Simulation summary

Compound; Space group; Case; observed; Functional; Average volume per atom [Å3/atom]
NaP3; R-3m, rhombohedral; -; -; GGA-PBEsol; 30.4
ZnHgTe2; P-4m2; -; -; GGA-PBEsol; 31.1
ordered Sn0.25Si0.75; Fmm2, orthorhombic; -0.5% biaxial strain in the (001) plane; -; r²SCAN; 24.5
Sn3SiC4; P-43m; -; -; PET-OMAD-S (machine-learned potential); 14.3
rock-salt LiCl; Fm-3m; -; volume 17.00 Å³/atom (diffraction); GGA-PBEsol; 16.3
ordered Sn0.375Si0.625; P-4m2, tetragonal; -; -; GFN1-xTB (tight binding); 25.7
YB6; Pm-3m; at 10 GPa; -; GGA-PBEsol; 9.2
δ-Al3Ni2; -; at 2 GPa; -; EAM (force field); 13.2
rock-salt scandium antimonide; -; -; volume 24.87 Å³/atom (diffraction); GGA-PBEsol; 24.4
CaNi2Si2; I4/mmm, tetragonal; -; -; LDA; 14.5
germanium carbide; R-3m, rhombohedral; -1.2% biaxial strain in the (0001) plane; -; GFN1-xTB (tight binding); 12.7
TaAs; P-6m2; -; -; PET-OMat-S (machine-learned potential); 17.6
4H-silver; P63/mmc, hexagonal; -; volume 18.04 Å³/atom (diffraction); optB86b-vdW; 17.1
Hf2ZrC3; I4/mmm; -; -; optB88-vdW; 12.8
Ge5Si; P3m1, trigonal; -; -; GGA-PBEsol; 22.4
RbO3Br; R3m, rhombohedral; -; -; r²SCAN; 17.9